Calculated properties

At the DFT-PBEsol level, Pt7Ge2Si2 (P3m1, No. 156) shows a computed band-gap energy of 0.00 eV.
According to DFT-PBEsol, Zr2CN (P4/mmm, No. 123) (+2.25% [100] uniaxial strain, lateral dimensions fixed) has a computed band-gap energy of 0.00 eV.
According to DFT-PBEsol, Al4PAs3 (Amm2) (+3.6% shear strain between [001] and [010]) has a computed band-gap energy of 1.01 eV.
At the GW (G0W0 from PBE) level, ordered W0.5Mo0.5S2 (P-6m2, No. 187) shows a computed band-gap energy of 1.41 eV. In experiments on W0.5Mo0.5S2 (alloy, P63/mmc), the band gap is 1.4 eV (photoluminescence at ambient conditions).
According to DFT (LDA), ZnMg6O7 (R-3m, No. 166) (biaxially strained by -1.2% in the (0001) plane) has a computed band-gap energy of 3.46 eV.
According to DFT-r2SCAN, MoReSn2S8 (P3m1) (+3% biaxial strain in the (0001) plane) has a computed band-gap energy of 0.00 eV.
According to HSE06@PBE, Ba2YGaTe5 (Cmc21) (-3.6% uniaxial strain along [001], other dimensions held) has a computed band-gap energy of 0.85 eV. In experiments on unstrained Ba2YGaTe5 (Cmc21), the band gap is 1.08 eV (powder, diffuse reflectance).
At the PBE0 level, CsKO (F-43m) (-0.8% biaxial strain in the (111) plane) shows a computed band-gap energy of 3.86 eV.
According to DFT-r2SCAN, Al2PAs (P-4m2) has a computed band-gap energy of 1.58 eV.
According to DFT-PBE, a sheet of ZrSnS4 (on the lattice of TiSnS4) (remark: doubtful: the gap is so narrow that the bands may be crossed or inverted) has a computed band-gap energy of 0.12 eV.
At the DFT-PBEsol level, InV2C (P63/mmc, No. 194) (uniaxial strain ε = +3% along [1-100]) shows a computed band-gap energy of 0.00 eV.
At the TPSS level, SnSi7 (P3m1) shows a computed band-gap energy of 0.00 eV.
At the DFT-r2SCAN level, ordered SrZr0.5Ti0.5O3 (P4/mmm, No. 123) shows a computed band-gap energy of 2.26 eV.
According to vdW-DF-cx, MoTaAs2Cl2 (Cm, No. 8) has a computed band-gap energy of 0.00 eV.
At the HSE06@PBE level, hexagonal cadmium(II) telluride (P63mc, No. 186) (+1.6% (0001) biaxial strain, out-of-plane dimension fixed) shows a computed band-gap energy of 1.44 eV. In experiments on CdTe (P63mc), the band gap is 1.47 eV (film, UV-Vis absorption).
According to DFT-PBEsol, rutile titania (P42/mnm, No. 136) (uniaxial strain ε = +2% along [100]) has a computed band-gap energy of 1.88 eV. Experiment gives unstrained TiO2 (rutile, P42/mnm) a band gap of 3.0 eV.
According to r2SCAN+rVV10, ordered PbHf0.5Zr0.5O3 (I4mm, No. 107) (+2% (110) biaxial strain, out-of-plane dimension fixed) has a computed band-gap energy of 2.52 eV.
At the DFT-PBEsol level, ordered Sr0.5Ca0.5RuO3 (Imm2, No. 44) (uniaxial strain ε = -0.75% along [100]) shows a computed band-gap energy of 0.00 eV.
According to non-SCC DFTB (tight binding), w-BN (P63mc) (+1% uniaxial strain along [11-20]) has a computed band-gap energy of 8.60 eV. Experiment gives unstrained BN (hexagonal, P63/mmc) a band gap of 5.95 eV.
According to AM05, ordered Ta0.5Nb0.5RuCo (Imm2, No. 44) has a computed band-gap energy of 0.00 eV.
At the DFT-PBE level, Sn2Ni8ZrBa (Cmmm, No. 65) (uniaxial strain ε = -1.5% along [100]) shows a computed band-gap energy of 0.00 eV.
At the DFT-r2SCAN level, ordered Sc0.5In0.5N (R-3m, No. 166) (+3% [0001] uniaxial strain, lateral dimensions fixed) shows a computed band-gap energy of 2.06 eV.
According to HSE06@PBE, HfZrO4 (Pc) (+1% biaxial strain in the (001) plane, other dimensions held) has a computed band-gap energy of 5.87 eV.
At the AM05 level, H2InCrO4 (Pm, No. 6) shows a computed band-gap energy of 1.09 eV.
At the DFT-PBE level, Zr2AgCuSi4 (P-4m2) (+1% uniaxial strain along [110]) shows a computed band-gap energy of 0.00 eV.
At the HSEsol level, germanium oxide (P42/mnm, No. 136) (using the TiO2 cell parameters) shows a computed band-gap energy of 2.34 eV. Experimentally, unstrained GeO2 (rutile, P42/mnm) has a band gap of 4.68 eV (10 K, optical absorption).
According to HSEsol, Cd4ZnSe5 (I-4m2) (+0.8% uniaxial strain along [001]) has a computed band-gap energy of 1.45 eV.
According to PBE0@PBE, cubic perovskite yttrium monoaluminate (Pm-3m, No. 221) has a computed band-gap energy of 5.38 eV.
At the DFT-PBEsol level, Os2ThGe2 (I4/mmm, No. 139) shows a computed band-gap energy of 0.00 eV.
At the DFT-r2SCAN level, AlGaInP3 (P63mc, No. 186) shows a computed band-gap energy of 1.41 eV.
At the DFT-PBEsol level, ZrSi2N4 (R3m, No. 160) (biaxially strained by +1.2% in the (0001) plane) (remark: doubtful) shows a computed band-gap energy of 2.17 eV.
According to DFT-PBEsol, gadolinium orthogallate (R3c, No. 161) has a computed band-gap energy of 3.18 eV.